HSE06+D3 predicts that triclinic AlGa3TeSeS2 (space group P1) (P1 site ordering, fraction of unlike pairs = 0%) has a cell volume per atom of 25.0 Å^3/atom. r²SCAN predicts that tetragonal CsLi2Br3 (space group P-4m2) has a conduction-band effective mass of 0.37 m0. LC-ωPBE predicts that trigonal Ba3Fe3Si2TaO14 (space group P321) (↑↑↓ spin order) has a maximum site-projected spin moment of 4.158 Bohr magnetons and an energy difference E − E(ferromagnetic start) of -18.36 meV per Fe atom. mTASK predicts that tetragonal MgC2 (space group P4_2/mnm) (remark: doubtful) has a harmonic average of the effective mass of holes over crystal directions of 1.350 m0. r²SCAN predicts that Mo4HfSiN2 (space group P-6m2) has a bulk modulus B_0 of 204 GPa. HSE06 predicts that hexagonal GdF3 (space group P6_3/mmc) has a calculated E_g of 9.33 eV. Measurements on GdF3 (Pnma) find a band gap of 11.0 eV (film). HSE06+D3 gives VAsO5 (space group P4/nmm) a calculated E_g of 3.44 eV. HSE06 predicts that tetragonal Ba2GaO3Br (space group P4/nmm) (at p = 3 GPa) has a volumetric change of -7.715 %. PET-MAD-S 1.6 (machine-learned potential) predicts that trigonal Ga6NP4As (space group P3m1) has a lowest zone-centre optic mode frequency (negative when imaginary) of 48.09 cm^-1. optB88-vdW predicts that monoclinic C10H4F3NO2S (space group P2_1/c) (at p = 8 GPa) has a calculated direct gap E_g,dir of 2.589 eV. GGA-PBEsol gives rhombohedral CsIO3 (space group R3m) (-1.6% biaxial strain parallel to (0001)) (remark: doubtful: two programs disagree under PBEsol) a harmonic average of the effective mass of holes over crystal directions of 0.628 m0. PBEsol+DMFT gives orthorhombic FeCoPtAu5 (space group Pmm2) a calculated E_g of 0.00 eV. SCAN predicts that tetragonal YbFCl (space group P4/nmm) (at p = 3 GPa) has a conduction-band effective mass of 0.47 m0. DSH gives SrCaO2 (space group P-3m1) a calculated direct gap E_g,dir of 6.261 eV. TM predicts that tetragonal Pd2CuIn (space group P4/mmm) (+1% biaxial strain parallel to (110)) has a near-Fermi-level density of states (DOS, window half-width ≈ 0.2 eV) of 0.224 states/eV per atom. HSE06 gives PbMn2F6 (space group P-31m) (spins alternating (0001) planes) (remark: doubtful: it includes the strain energy of another functional's geometry) an energy relative to the FM-initialized state of -1.37 meV per Mn atom. GGA-PBEsol predicts that orthorhombic CaCoNiSi2 (space group Imma) has a cell volume per atom of 14.6 Å^3/atom. r²SCAN gives rhombohedral GaAl4PSb4 (space group R3m) a ΔH_f of -0.29 eV per atom. LDA predicts that tetragonal Mn6ZnGeN2 (space group P4/mmm) has a near-Fermi-level density of states (DOS, window half-width ≈ 0.2 eV) of 0.740 states/eV per atom, a spin polarisation near the Fermi level of -15.88 % and a maximum site-projected spin moment of 1.044 Bohr magnetons. GGA-PBEsol predicts that tetragonal TiCrMn2Rh12 (space group I4/mmm) has a cell volume per atom of 13.3 Å^3/atom. GGA-PBEsol gives orthorhombic Zr2OF5 (space group Imm2) (with the lattice vectors of Ti2OF5) a calculated E_g of 0.00 eV. PET-MAD-S 1.6 (machine-learned potential) predicts that 1T-TaTe2 (space group P-3m1) (remark: doubtful: it includes the strain energy of another functional's geometry) has a ΔH_f of -0.40 eV per atom. BEEF-vdW predicts that tetragonal Ti2Ge (space group I4/mcm) has a near-Fermi-level density of states (DOS, window half-width ≈ 0.2 eV) of 0.543 states/eV per atom. GGA-PBEsol gives orthorhombic Ti3NbC3 (space group Cmcm) a bulk modulus B_0 of 232 GPa. MACE-MPA-0 (machine-learned potential) predicts that hexagonal Ba2PtNiSb2 (space group P-6m2) has a cell volume per atom of 29.4 Å^3/atom. HISS predicts that cubic TaRuPt4 (space group F-43m) has a spin polarisation near the Fermi level of -28.77 % and a maximum site-projected spin moment of 2.261 Bohr magnetons. HSE06+D3(BJ) gives C12H12S4 (space group P21/c) (at 6 GPa) a conduction-band effective mass of 4.14 m0. r2SCAN+D3(BJ) gives trigonal S (space group P3_221) a cell volume per atom of 23.8 Å^3/atom. Experiment gives S (Fddd) a volume of 25.76 Å³/atom (298 K, diffraction). GGA-PBEsol gives tetragonal Sr6AlGaO2 (space group P4/mmm) (P4/mmm site ordering, fraction of unlike pairs = 33%) a cell volume per atom of 26.4 Å^3/atom. PBEsol+DMFT predicts that orthorhombic Co3Ni3Al5Ge (space group Cmm2) has a largest paramagnetic-state d-shell local moment at long times of 0.326 Bohr magnetons, a largest instantaneous d-electron local moment of 1.352 Bohr magnetons and an effective mass enhancement of 1.514. HSE06 gives orthorhombic VTaS4 (space group P2_12_12) (remark: doubtful: it includes the strain energy of another functional's geometry) an energy relative to the ordered P2/c structure of 2.799 meV atom⁻¹. vdW-DF-cx gives orthorhombic MgV2O5 (space group Cmcm) (uniaxial strain ε = -2.4% along [001]) a magnetic moment of 0.25 μB/atom.